First-principles data

Compound & Symmetry & Case & Functional & Remark & Result & experiment \\
\hline
tetragonal ordered Ga0.2Al0.8Sb & I-4m2, tetragonal & - & r²SCAN & doubtful & ε∞ (isotropic average) 11.04; long-wavelength index of refraction (isotropic average) 3.322 & - \\
MnSnF6 & Fm-3m & - & HSE06 & not the ground state & mean atomic volume 17.0 Å³ per atom & MnSnF6 (R-3): volume = 14.93 Å³/atom (diffraction) \\
hexagonal molybdenum phosphide & - & - & LDA & - & resistivity–mean free path product in the basal plane 12.47 10⁻¹⁶ Ω m²; c-axis resistivity–mean free path product 8.954 10⁻¹⁶ Ω m² & - \\
hexagonal Al2Cd3La & P6/mmm, hexagonal & - & GAM & - & lowest zone-center optical phonon frequency (negative if imaginary) 12.53 cm⁻¹ & - \\
tetragonal cupric oxide & P4_2/mmc, tetragonal & ε = +2.4% along [001], all other strain components zero & PBEsol & - & room-temperature resistivity 31.8 μΩ·cm & - \\
Fe3Mo3Ge2 & R32 & - & HSE06 & - & density of states within about 0.4 eV of the Fermi energy 0.464 states/eV per atom; spin polarisation of the electronic states near the Fermi level 15.15 %; largest atomic spin magnetic moment 3.240 Bohr magnetons & - \\
Mg2SnGeO6 & R3 & - & MACE-MPA-0 (machine-learned potential) & - & enthalpy of formation -2.25 eV/atom & - \\
tetragonal SnZnAg2Te4 & I-4, tetragonal & - & B3LYP & - & calculated min. direct gap 0.998 eV & - \\
La2CoRh2Ni & C2/m & +0.8% uniaxial strain along [010] & MACE-MPA-0 (machine-learned potential) & - & energy relative to the unstrained structure 0.383 meV atom⁻¹; tension-positive uniaxial stress 0.855 GPa & - \\
monoclinic HgZnTeSe & Cm, monoclinic & - & PET-MAD-S 1.6 (machine-learned potential) & - & enthalpy of formation -0.46 eV/atom & - \\
tetragonal Zn3Cd2Rh & P4/mmm, tetragonal & - & HISS & - & density of states within about 0.4 eV of the Fermi energy 0.247 states/eV per atom & - \\
hexagonal CaLiAs & P6_3/mmc, hexagonal & - & PBEsol & without LO-TO splitting & highest-frequency Γ mode without LO–TO splitting 438 cm⁻¹ & - \\